Calculated properties

formula, symmetry, case, functional, volume [Å³/atom], measured
BeTe, "F-43m, No. 216", -, DFT-LDA, 21.5, -
cubic BAs, F-43m, +4.5% uniaxial strain along [111], PBE+D3(BJ), 14.1, unstrained BAs (F-43m): volume = 13.63 Å³/atom (diffraction)
ordered CdS0.5Te0.5, "P3m1, No. 156", -, DFT-LDA, 28.4, -
white tin (Sn), -, at 2 GPa, PET-MAD-S 1.6 (machine-learned potential), 26.5, "Sn (I41/amd) at ambient pressure: volume = 27.06 Å³/atom (298 K, diffraction)"
rock-salt HfN, -, +1% uniaxial deformation along [001], SevenNet-l3i5 (machine-learned potential), 11.7, unstrained HfN (Fm-3m): volume = 11.53 Å³/atom (diffraction)
NiCuSn, "P3m1, No. 156", -, r2SCAN meta-GGA, 15.6, -
Bi2O2Se, I4/mmm, +1.5% biaxial strain in the (001) plane, PBE+D4, 18.9, unstrained Bi2O2Se (I4/mmm): volume = 18.49 Å³/atom (diffraction)
ordered Ge0.25Si0.75, "P3m1, No. 156", under biaxial strain of -2% in the (0001) plane, Tersoff (force field), 20.0, -
InGaPAs, "R3m, No. 160", -, DFT-LDA, 23.5, -
AlB2-type NbB2, -, under biaxial strain of +1% in the (11-20) plane, CHGNet 0.3.0 (machine-learned potential), 9.5, -
zinc-blende InSb, -, -, DFT-LDA, 33.3, volume = 34.12 Å³/atom (diffraction)
Sc2InN3, "I4/mmm, No. 139", under biaxial strain of +1.5% in the (001) plane, r2SCAN+rVV10, 12.1, -
cubic Laves phase Au2Pb, -, -, r2SCAN meta-GGA, 21.7, volume = 20.75 Å³/atom (diffraction)
γ-TiAl, P4/mmm, +3% biaxial strain in the (001) plane, revPBE, 17.0, -
CdZnSe2, P3m1, -, GGA-PBE, 26.5, -
rock-salt InTe, -, -, AM05, 29.7, volume = 29.22 Å³/atom (diffraction)